* orthorhombic CaPtAs (Pmc21, No. 26), scandium incorporated on the calcium sublattice (Sc_Ca) (next to 4 As and 6 Pt), substituted fraction x = 1/8: PBEsol substitution energy 0.00 eV
* monoclinic In3Al3As4Sb2 (Cm, No. 8), neutral oxygen interstitial (O_i), 36-atom cell, μ_i = μ_i(pure element): PBEsol formation energy -1.93 eV
* Sc2Hf3N4 (P-3m1), (10-10) surface, 5.5 Å film: PET-MAD-S 1.6 (machine-learned potential) surface energy 2.83 J/m2
* tetragonal CsNi2F6 (I41/amd, No. 141), neutral cesium monovacancy (V_Cs), calculated in a cell of 36 atoms: HSE06 spin polarisation near the Fermi level 99.80 %, net spin moment of the cell 11 μB
* MoNi5 (P-62m), W substituting for Mo, 1 in 6: OFR2 density of states within about 0.4 eV of the Fermi level 1.132 states/eV per atom
* monoclinic InHBr (C2/m, No. 12), (110) slab, slab thickness = 12.7 Å: PBEsol (remark: doubtful: the cells may differ in a second way, such as a distortion that only some of them made, so their differences needn't come from the stated change) ionization potential 5.50 eV
* trigonal HgBr2 (P-3m1, No. 164): PET-OMat-S+D3(BJ) (machine-learned potential) volume 29.9 Å³/atom [measured: HgBr2 (Cmc21): volume = 32.73 Å³/atom (diffraction)]
* hexagonal TaFeGe (P-62m, No. 189), (10-10) slab, slab thickness = 16.1 Å: r2SCAN density of states within about 0.2 eV of the Fermi level 0.597 states/eV per atom, spin polarisation near the Fermi level -6.65 %, largest spin moment on one atom 2.877 μB